Relaxed structures from a DFT study of interstitial As in GeSe2 (I-42d)

They can include metastable forms and reference structures, such as a clean host or a free molecule. Learned potentials proposed many of the starting structures, and made any amorphous part.

A periodic cell (AsGe16Se32, charge +1), relaxed in r2SCAN+rVV10 with forces of up to 0.19 eV/Å left:
49
Lattice="-11.5864 0 0 0 -11.5864 0 -5.7932 -5.7932 9.6418" pbc="T T T"
Ge -5.822 -11.596 0.042
Ge -0.102 -11.403 0.105
Se -7.311 -7.356 1.14
Se -4.402 -10.14 1.25
Se -10.128 -10.009 1.226
Se -1.348 -7.188 1.161
Se -9.757 -4.792 1.173
Se -4.512 -4.482 1.18
As -1.753 -3.103 1.197
Se -7.288 -1.483 1.194
Se -1.686 -12.336 1.642
Ge -11.171 -3.276 2.208
Ge -5.835 -8.684 2.429
Ge -5.876 -2.954 2.381
Ge -11.535 -8.586 2.483
Se -10.158 -13.167 3.46
Se -13.13 -4.396 3.49
Se -4.386 -13.148 3.604
Se -4.39 -7.2 3.593
Se -7.252 -4.409 3.634
Se -7.269 -10.104 3.66
Se -12.985 -9.991 3.718
Se -10.138 -7.186 3.775
Ge -2.948 -8.603 4.843
Ge -2.941 -2.985 4.843
Ge -8.712 -2.943 4.791
Ge -8.688 -8.676 4.897
Se -13.015 -13.099 5.895
Se -4.337 -10.178 5.928
Se -7.291 -13.047 5.951
Se -10.162 -4.336 6.042
Se -10.129 -10.155 6.08
Se -13.135 -7.207 6.141
Se -7.254 -7.224 6.097
Se -4.392 -4.417 6.052
Ge -14.462 -11.65 7.082
Ge -8.691 -11.624 7.228
Ge -8.701 -5.748 7.275
Ge -14.582 -5.816 7.367
Se -15.867 -13.185 8.218
Se -6.973 -10.235 8.21
Se -13.01 -10.239 8.299
Se -7.253 -15.813 8.371
Se -13.079 -15.957 8.487
Se -10.064 -13.095 8.474
Se -10.137 -7.211 8.469
Se -16.088 -7.197 8.632
Ge -17.19 -11.741 9.512
Ge -11.679 -11.722 9.558

A periodic cell (AsGe16Se32, atomic moments summing to 0.5 μB), relaxed in r2SCAN+rVV10 with forces of up to 0.14 eV/Å left:
49
Lattice="-11.5864 0 0 0 -11.5864 0 -5.7932 -5.7932 9.6418" pbc="T T T"
Ge -11.476 -11.561 0.049
Ge -11.28 -5.614 0.123
Se -4.499 -4.463 0.963
Se -7.308 -1.461 1.084
Se -10.013 -10.098 1.225
Se -4.515 -10.091 1.223
Se -1.325 -1.397 1.267
Se -9.906 -4.178 1.393
Se -7.508 -7.139 1.482
Se -1.094 -6.967 1.502
Ge -5.832 -2.937 2.231
Ge -11.43 -8.711 2.522
Ge -5.945 -8.62 2.452
Ge -11.491 -2.826 2.518
Se -4.34 -13.086 3.342
Se -13.05 -10.115 3.505
Se -4.365 -7.201 3.533
Se -13.005 -4.29 3.632
Se -7.186 -4.291 3.622
Se -10.075 -12.949 3.734
Se -7.248 -10.142 3.702
Se -10.121 -7.366 3.948
Ge -2.903 -8.656 4.708
Ge -2.993 -2.89 4.698
Ge -8.527 -14.364 4.864
Ge -8.638 -8.804 5.09
Se -13.213 -12.874 5.754
Se -6.96 -12.973 5.917
Se -4.414 -10.065 5.851
Se -13.084 -7.218 5.962
Se -4.397 -4.314 5.97
Se -7.186 -7.227 6.125
Se -9.983 -4.243 6.068
Se -9.916 -10.321 6.391
Ge -14.602 -11.507 7.098
Ge -14.532 -5.778 7.161
Ge -8.618 -5.741 7.296
Ge -8.235 -11.654 7.481
Se -11.143 -13.166 8.071
Se -13.082 -15.908 8.327
Se -13.271 -10.054 8.391
Se -15.91 -7.224 8.426
Se -7.114 -15.908 8.473
Se -15.871 -12.973 8.458
Se -6.86 -9.991 8.492
Se -10.114 -7.164 8.459
As -9.022 -13.266 9.129
Ge -11.666 -17.338 9.579
Ge -11.994 -11.621 9.619

A periodic cell (AsGe16Se32, charge +3), relaxed in r2SCAN+rVV10 with forces of up to 0.11 eV/Å left:
49
Lattice="-11.5864 0 0 0 -11.5864 0 -5.7932 -5.7932 9.6418" pbc="T T T"
Ge -5.767 -5.698 0.046
Ge -11.595 -5.517 0.056
Ge -11.609 -0.304 0.064
Ge -5.833 -0.109 0.054
Se -10.227 -10.045 0.805
Se -1.364 -7.392 0.779
Se -4.382 -10.192 1.179
Se -7.212 -7.187 1.191
Se -4.327 -4.311 1.308
Se -7.27 -1.507 1.306
Se -10.176 -4.338 1.475
Se -1.439 -1.525 1.47
Ge -11.591 -8.723 2.311
Ge -5.782 -8.677 2.347
Ge -5.807 -2.913 2.511
Ge -11.591 -2.913 2.72
Se -13.026 -10.152 3.505
Se -7.248 -10.139 3.513
Se -10.17 -7.285 3.502
Se -4.282 -7.219 3.486
Se -4.407 -13.004 3.726
Se -7.197 -4.41 3.733
Se -13.112 -4.353 3.836
Se -10.074 -13.062 3.854
Ge -8.707 -8.746 4.705
Ge -2.863 -8.65 4.698
Ge -2.979 -14.412 4.954
Ge -8.645 -3.015 4.956
Se -4.269 -10.122 5.907
Se -7.318 -7.261 5.921
Se -10.076 -10.207 5.967
Se -13.09 -7.202 5.994
Se -10.206 -4.348 6.131
Se -13.01 -13.109 6.15
Se -7.148 -13.081 6.217
Se -4.461 -4.344 6.217
Ge -14.274 -11.362 7.115
Ge -8.912 -6.037 7.134
Ge -8.657 -11.498 7.336
Ge -14.535 -5.927 7.352
As -5.79 -14.499 8.201
Se -12.904 -9.97 8.421
Se -7.215 -9.946 8.414
Se -15.991 -7.471 8.43
Se -13.079 -16.051 8.485
Se -10.121 -12.942 8.473
Se -10.252 -7.429 8.467
Se -7.563 -16.36 8.7
Se -15.613 -12.61 8.697

A periodic cell (AsGe16Se32, charge +2, atomic moments summing to 0.6 μB), relaxed in r2SCAN+rVV10 with forces of up to 0.20 eV/Å left:
49
Lattice="-11.5864 0 0 0 -11.5864 0 -5.7932 -5.7932 9.6418" pbc="T T T"
Ge -5.734 -5.729 0.002
Ge -11.578 -5.614 0.022
Ge -5.835 -0.037 0.043
Ge -11.612 -0.267 0.176
Se -1.256 -7.53 0.768
Se -4.375 -10.161 1.207
Se -7.167 -7.184 1.201
Se -10.131 -10.38 1.316
Se -4.323 -4.311 1.263
Se -7.255 -1.477 1.273
Se -10.227 -4.343 1.429
Se -1.548 -1.6 1.363
Ge -11.524 -8.805 2.4
Ge -5.749 -8.642 2.393
Ge -5.81 -2.916 2.466
Ge -11.693 -2.936 2.644
Se -10.16 -7.258 3.532
Se -4.261 -7.183 3.531
Se -13.057 -10.134 3.594
Se -7.203 -10.1 3.569
Se -10.184 -13.064 3.74
Se -4.403 -13.025 3.696
Se -7.242 -4.378 3.669
Se -13.134 -4.405 3.819
Ge -8.694 -8.703 4.737
Ge -2.89 -8.64 4.767
Ge -8.693 -2.931 4.85
Ge -2.986 -14.446 4.919
Se -7.274 -12.896 5.903
Se -10.133 -10.097 5.98
Se -4.296 -10.131 5.965
Se -7.288 -7.238 5.958
Se -13.033 -13.096 6.092
Se -13.107 -7.209 6.063
Se -10.147 -4.327 6.106
Se -4.461 -4.364 6.165
Ge -14.289 -11.388 7.141
Ge -8.704 -11.516 7.214
Ge -8.848 -5.971 7.171
Ge -14.551 -5.879 7.38
As -5.701 -14.528 8.152
Se -10.101 -12.978 8.428
Se -7.218 -10.059 8.388
Se -12.882 -9.993 8.408
Se -13.111 -15.978 8.508
Se -15.999 -7.403 8.481
Se -10.254 -7.353 8.459
Se -7.505 -16.295 8.733
Se -15.538 -12.677 8.734

A periodic cell (AsGe16Se32, charge +3), relaxed in HSE06:
49
Lattice="-11.5864 0 0 0 -11.5864 0 -5.7932 -5.7932 9.6418" pbc="T T T"
Ge -5.767 -5.707 0.044
Ge -11.586 -5.538 0.054
Ge -11.618 -0.283 0.064
Ge -5.833 -0.104 0.053
Se -1.344 -7.413 0.739
Se -10.247 -10.022 0.756
Se -4.395 -10.191 1.176
Se -7.204 -7.194 1.189
Se -4.341 -4.324 1.312
Se -7.259 -1.501 1.306
Se -10.194 -4.362 1.497
Se -1.421 -1.499 1.49
Ge -11.59 -8.723 2.287
Ge -5.781 -8.679 2.347
Ge -5.806 -2.912 2.502
Ge -11.594 -2.913 2.729
Se -13.03 -10.13 3.491
Se -7.239 -10.129 3.517
Se -10.161 -7.307 3.489
Se -4.285 -7.231 3.483
Se -4.414 -13.016 3.726
Se -7.187 -4.397 3.733
Se -10.08 -13.078 3.878
Se -13.111 -4.342 3.851
Ge -8.703 -8.749 4.707
Ge -2.866 -8.647 4.7
Ge -2.981 -14.407 4.952
Ge -8.641 -3.023 4.958
Se -4.252 -10.138 5.897
Se -7.337 -7.247 5.915
Se -10.052 -10.224 5.967
Se -13.123 -7.178 5.994
Se -13.017 -13.109 6.145
Se -10.197 -4.341 6.133
Se -7.155 -13.118 6.246
Se -4.455 -4.31 6.241
Ge -14.266 -11.369 7.114
Ge -8.919 -6.031 7.135
Ge -8.648 -11.516 7.342
Ge -14.545 -5.9 7.363
As -5.792 -14.498 8.2
Se -12.886 -9.99 8.412
Se -7.202 -9.979 8.409
Se -16 -7.436 8.428
Se -13.077 -16.047 8.495
Se -10.117 -12.942 8.48
Se -10.263 -7.416 8.463
Se -7.579 -16.354 8.709
Se -15.601 -12.611 8.702

A periodic cell (AsGe16Se32, charge +2, net moment 1 μB), relaxed in HSE06 with forces of up to 0.11 eV/Å left:
49
Lattice="-11.5864 0 0 0 -11.5864 0 -5.7932 -5.7932 9.6418" pbc="T T T"
Ge -5.727 -5.723 0.007
Ge -11.577 -5.644 0.021
Ge -5.831 -0.042 0.055
Ge -11.616 -0.257 0.187
Se -1.247 -7.553 0.736
Se -4.384 -10.157 1.202
Se -7.164 -7.176 1.19
Se -10.14 -10.362 1.292
Se -4.333 -4.308 1.273
Se -7.254 -1.473 1.276
Se -10.246 -4.382 1.45
Se -1.539 -1.596 1.373
Ge -11.526 -8.79 2.379
Ge -5.758 -8.64 2.382
Ge -5.82 -2.916 2.46
Ge -11.693 -2.947 2.642
Se -10.147 -7.276 3.525
Se -4.281 -7.198 3.535
Se -13.055 -10.101 3.586
Se -7.203 -10.085 3.565
Se -10.182 -13.091 3.74
Se -4.418 -13.047 3.704
Se -7.246 -4.365 3.668
Se -13.136 -4.387 3.837
Ge -8.691 -8.702 4.742
Ge -2.896 -8.633 4.768
Ge -2.985 -14.438 4.926
Ge -8.691 -2.937 4.859
Se -7.284 -12.916 5.919
Se -10.12 -10.087 5.993
Se -4.281 -10.136 5.956
Se -7.301 -7.229 5.959
Se -13.037 -13.096 6.089
Se -13.129 -7.193 6.062
Se -10.141 -4.317 6.122
Se -4.453 -4.345 6.185
Ge -14.277 -11.386 7.132
Ge -8.703 -11.52 7.209
Ge -8.851 -5.967 7.174
Ge -14.554 -5.868 7.388
As -5.668 -14.552 8.134
Se -10.099 -12.96 8.43
Se -7.207 -10.094 8.382
Se -12.858 -10.009 8.393
Se -10.272 -7.336 8.446
Se -13.105 -15.997 8.523
Se -16.012 -7.371 8.472
Se -7.503 -16.299 8.741
Se -15.522 -12.667 8.731

A periodic cell (AsGe16Se32, charge +1), relaxed in HSE06:
49
Lattice="-11.5864 0 0 0 -11.5864 0 -5.7932 -5.7932 9.6418" pbc="T T T"
Ge -5.818 -11.598 0.044
Ge -0.103 -11.417 0.105
Se -7.291 -7.356 1.135
Se -10.152 -10.003 1.211
Se -1.349 -7.186 1.166
Se -9.777 -4.81 1.183
Se -4.515 -4.476 1.194
As -1.768 -3.096 1.191
Se -7.267 -1.475 1.208
Se -4.404 -10.154 1.262
Se -1.686 -12.346 1.651
Ge -11.177 -3.284 2.207
Ge -5.831 -8.689 2.428
Ge -5.868 -2.953 2.391
Ge -11.541 -8.584 2.475
Se -13.148 -4.352 3.449
Se -10.165 -13.186 3.459
Se -4.355 -13.151 3.577
Se -4.378 -7.219 3.581
Se -7.263 -4.395 3.623
Se -7.264 -10.097 3.665
Se -12.987 -9.99 3.701
Se -10.134 -7.203 3.76
Ge -2.949 -8.619 4.835
Ge -2.939 -2.966 4.846
Ge -8.709 -2.94 4.794
Ge -8.69 -8.677 4.895
Se -13.02 -13.08 5.889
Se -7.299 -13.035 5.947
Se -4.331 -10.186 5.934
Se -10.145 -4.342 6.032
Se -10.121 -10.139 6.089
Se -13.154 -7.226 6.149
Se -7.266 -7.246 6.117
Se -4.377 -4.4 6.055
Ge -14.462 -11.646 7.091
Ge -8.688 -11.613 7.227
Ge -8.699 -5.753 7.269
Ge -14.589 -5.815 7.365
Se -15.858 -13.179 8.228
Se -6.966 -10.251 8.215
Se -13.016 -10.242 8.309
Se -7.243 -15.836 8.369
Se -13.1 -15.975 8.514
Se -10.045 -13.066 8.493
Se -10.145 -7.196 8.455
Se -16.089 -7.188 8.63
Ge -17.197 -11.748 9.515
Ge -11.671 -11.713 9.562

A periodic cell (AsGe16Se32, net moment 1 μB), relaxed in HSE06:
49
Lattice="-11.5864 0 0 0 -11.5864 0 -5.7932 -5.7932 9.6418" pbc="T T T"
Ge -11.491 -11.553 0.058
Ge -11.284 -5.628 0.121
Se -4.509 -4.495 0.977
Se -7.278 -1.475 1.072
Se -10.043 -10.083 1.22
Se -4.529 -10.055 1.202
Se -1.314 -1.405 1.285
Se -9.916 -4.189 1.385
Se -7.507 -7.122 1.491
Se -1.107 -6.971 1.492
Ge -5.821 -2.948 2.229
Ge -5.94 -8.603 2.449
Ge -11.448 -8.705 2.522
Ge -11.48 -2.834 2.524
Se -4.319 -13.113 3.339
Se -13.062 -10.11 3.505
Se -4.342 -7.211 3.503
Se -12.986 -4.293 3.632
Se -7.201 -4.276 3.605
Se -7.219 -10.117 3.723
Se -10.096 -12.968 3.773
Se -10.126 -7.379 3.946
Ge -2.914 -8.661 4.705
Ge -2.972 -2.898 4.701
Ge -8.523 -14.361 4.867
Ge -8.635 -8.805 5.09
Se -13.215 -12.875 5.77
Se -6.954 -12.968 5.915
Se -4.416 -10.058 5.864
Se -13.105 -7.218 5.951
Se -4.38 -4.306 5.973
Se -7.203 -7.239 6.144
Se -9.964 -4.224 6.081
Se -9.899 -10.335 6.384
Ge -14.616 -11.507 7.102
Ge -14.53 -5.774 7.16
Ge -8.617 -5.737 7.299
Ge -8.224 -11.652 7.469
Se -11.152 -13.143 8.052
Se -13.057 -15.922 8.31
Se -13.298 -10.072 8.409
Se -15.924 -7.201 8.425
Se -7.136 -15.911 8.493
Se -15.875 -12.973 8.455
Se -6.838 -10.008 8.471
Se -10.106 -7.148 8.462
As -9.035 -13.261 9.108
Ge -11.654 -17.337 9.578
Ge -12.002 -11.621 9.625

A periodic cell (AsGe16Se32, charge +3), relaxed in DD-RSH-CAM with forces of up to 0.12 eV/Å left:
49
Lattice="-11.5864 0 0 0 -11.5864 0 -5.7932 -5.7932 9.6418" pbc="T T T"
Ge -5.768 -5.706 0.049
Ge -11.587 -5.532 0.054
Ge -11.616 -0.289 0.067
Ge -5.835 -0.104 0.058
Se -10.249 -10.031 0.771
Se -1.343 -7.402 0.752
Se -4.395 -10.192 1.175
Se -7.201 -7.196 1.188
Se -4.342 -4.322 1.311
Se -7.258 -1.504 1.307
Se -10.197 -4.361 1.496
Se -1.419 -1.504 1.489
Ge -11.59 -8.721 2.293
Ge -5.781 -8.681 2.345
Ge -5.806 -2.913 2.5
Ge -11.592 -2.913 2.726
Se -13.029 -10.122 3.497
Se -7.239 -10.122 3.521
Se -10.159 -7.31 3.49
Se -4.29 -7.238 3.486
Se -4.411 -13.022 3.72
Se -7.191 -4.391 3.732
Se -13.116 -4.331 3.849
Se -10.074 -13.085 3.872
Ge -8.704 -8.75 4.71
Ge -2.866 -8.643 4.704
Ge -2.982 -14.403 4.955
Ge -8.643 -3.026 4.961
Se -4.247 -10.134 5.898
Se -7.339 -7.25 5.916
Se -10.047 -10.228 5.967
Se -13.121 -7.176 5.992
Se -13.017 -13.105 6.141
Se -10.2 -4.348 6.127
Se -7.157 -13.114 6.239
Se -4.452 -4.313 6.238
Ge -14.263 -11.367 7.109
Ge -8.923 -6.034 7.129
Ge -8.643 -11.512 7.342
Ge -14.549 -5.906 7.358
As -5.795 -14.498 8.21
Se -12.887 -9.996 8.412
Se -7.201 -9.975 8.409
Se -16.002 -7.437 8.427
Se -13.078 -16.06 8.491
Se -10.115 -12.929 8.482
Se -10.266 -7.407 8.463
Se -7.574 -16.371 8.7
Se -15.605 -12.598 8.694

A periodic cell (AsGe16Se32, charge +2, net moment 1 μB), relaxed in DD-RSH-CAM with forces of up to 0.11 eV/Å left:
49
Lattice="-11.5864 0 0 0 -11.5864 0 -5.7932 -5.7932 9.6418" pbc="T T T"
Ge -5.728 -5.721 0.01
Ge -11.578 -5.649 0.019
Ge -5.833 -0.04 0.059
Ge -11.617 -0.255 0.188
Se -1.241 -7.56 0.731
Se -4.381 -10.157 1.199
Se -7.165 -7.177 1.188
Se -10.138 -10.362 1.288
Se -4.33 -4.308 1.274
Se -7.255 -1.472 1.279
Se -1.536 -1.597 1.375
Se -10.249 -4.389 1.452
Ge -11.525 -8.793 2.376
Ge -5.759 -8.642 2.377
Ge -5.819 -2.917 2.457
Ge -11.694 -2.952 2.642
Se -10.145 -7.28 3.52
Se -4.286 -7.201 3.532
Se -13.058 -10.092 3.588
Se -7.205 -10.08 3.566
Se -10.185 -13.095 3.739
Se -4.42 -13.049 3.702
Se -7.248 -4.358 3.67
Se -13.138 -4.382 3.844
Ge -8.691 -8.7 4.745
Ge -2.902 -8.63 4.771
Ge -2.987 -14.435 4.929
Ge -8.695 -2.936 4.861
Se -7.283 -12.92 5.918
Se -10.118 -10.085 5.999
Se -4.281 -10.138 5.959
Se -7.299 -7.229 5.96
Se -13.034 -13.098 6.09
Se -13.13 -7.19 6.06
Se -10.142 -4.314 6.128
Se -4.448 -4.34 6.194
Ge -14.277 -11.392 7.13
Ge -8.7 -11.523 7.207
Ge -8.848 -5.965 7.173
Ge -14.553 -5.869 7.388
As -5.665 -14.557 8.132
Se -10.1 -12.954 8.432
Se -7.205 -10.098 8.379
Se -12.854 -10.013 8.385
Se -10.276 -7.327 8.443
Se -13.105 -15.999 8.523
Se -16.015 -7.366 8.472
Se -7.499 -16.297 8.738
Se -15.526 -12.669 8.728

A periodic cell (AsGe16Se32, charge +1), relaxed in DD-RSH-CAM:
49
Lattice="-11.5864 0 0 0 -11.5864 0 -5.7932 -5.7932 9.6418" pbc="T T T"
Ge -5.824 -11.601 0.048
Ge -0.105 -11.41 0.107
Se -7.289 -7.359 1.133
Se -10.15 -10.004 1.212
Se -1.343 -7.189 1.164
Se -9.786 -4.813 1.19
Se -4.524 -4.475 1.19
As -1.763 -3.091 1.191
Se -7.273 -1.479 1.205
Se -4.412 -10.151 1.254
Se -1.68 -12.339 1.654
Ge -11.176 -3.282 2.211
Ge -5.83 -8.686 2.425
Ge -5.869 -2.948 2.385
Ge -11.542 -8.589 2.474
Se -10.164 -13.185 3.459
Se -13.145 -4.345 3.453
Se -4.363 -13.16 3.591
Se -4.38 -7.226 3.589
Se -7.255 -4.38 3.629
Se -7.263 -10.083 3.664
Se -12.984 -9.978 3.713
Se -10.134 -7.215 3.761
Ge -2.949 -8.615 4.845
Ge -8.714 -2.94 4.793
Ge -8.691 -8.68 4.901
Ge -2.935 -2.965 4.854
Se -13.019 -13.08 5.894
Se -7.306 -13.039 5.941
Se -4.326 -10.188 5.931
Se -10.144 -4.341 6.033
Se -10.118 -10.146 6.09
Se -13.151 -7.22 6.147
Se -7.267 -7.242 6.108
Se -4.37 -4.404 6.052
Ge -14.461 -11.645 7.09
Ge -8.686 -11.618 7.223
Ge -8.701 -5.755 7.263
Ge -14.586 -5.818 7.363
Se -15.857 -13.171 8.226
Se -6.962 -10.261 8.204
Se -13.013 -10.253 8.312
Se -7.247 -15.844 8.363
Se -13.097 -15.982 8.508
Se -10.048 -13.064 8.485
Se -10.147 -7.186 8.458
Se -16.094 -7.178 8.628
Ge -17.198 -11.749 9.514
Ge -11.67 -11.719 9.564

A periodic cell (AsGe16Se32, net moment 1 μB), relaxed in DD-RSH-CAM:
49
Lattice="-11.5864 0 0 0 -11.5864 0 -5.7932 -5.7932 9.6418" pbc="T T T"
Ge -11.485 -11.552 0.065
Ge -11.285 -5.626 0.124
Se -4.513 -4.491 0.968
Se -7.276 -1.472 1.079
Se -10.038 -10.084 1.226
Se -4.535 -10.06 1.202
Se -1.305 -1.407 1.282
Se -9.919 -4.19 1.389
Se -7.503 -7.126 1.488
Se -1.099 -6.971 1.492
Ge -5.82 -2.948 2.227
Ge -5.941 -8.604 2.445
Ge -11.446 -8.706 2.521
Ge -11.481 -2.837 2.524
Se -4.32 -13.118 3.335
Se -13.059 -10.102 3.507
Se -4.345 -7.218 3.509
Se -12.988 -4.286 3.638
Se -7.199 -4.269 3.605
Se -7.222 -10.107 3.719
Se -10.091 -12.974 3.763
Se -10.126 -7.382 3.945
Ge -2.913 -8.662 4.707
Ge -2.977 -2.898 4.701
Ge -8.523 -14.362 4.866
Ge -8.636 -8.801 5.088
Se -13.226 -12.873 5.766
Se -6.961 -12.968 5.911
Se -4.409 -10.063 5.859
Se -13.11 -7.221 5.955
Se -4.38 -4.307 5.97
Se -7.205 -7.234 6.137
Se -9.957 -4.226 6.083
Se -9.894 -10.331 6.379
Ge -14.615 -11.508 7.103
Ge -14.533 -5.773 7.157
Ge -8.616 -5.739 7.3
Ge -8.226 -11.651 7.465
Se -11.153 -13.136 8.055
Se -13.063 -15.931 8.312
Se -13.294 -10.075 8.407
Se -15.919 -7.192 8.43
Se -7.134 -15.922 8.497
Se -15.874 -12.966 8.459
Se -6.844 -10.014 8.476
Se -10.106 -7.143 8.465
As -9.038 -13.26 9.11
Ge -11.657 -17.34 9.58
Ge -12.005 -11.621 9.624
